At the G0W0 with spin-orbit coupling level, KBiS2 (P21/c) shows a theoretical E_gap of 2.02 eV. Measurements on KBiS2 (R-3m) find a band gap of 1.55 eV (powder, diffuse reflectance).

According to r²SCAN+rVV10, BaAg2Te2 (Pnma) has a ρ of 6.81 g/cc, a formation energy ΔEcp relative to the most competing phases of -23 meV/atom and a cohesive energy (E_coh) of 3.63 eV per atom.

According to r²SCAN, Li2CaZrSe4 (C2) has a cell volume per atom of 22.5 Å^3/atom.

At the r²SCAN level, Cs₂LiNbO₄ (Cmc2₁, #36) shows a ΔHf of -2.46 eV per atom.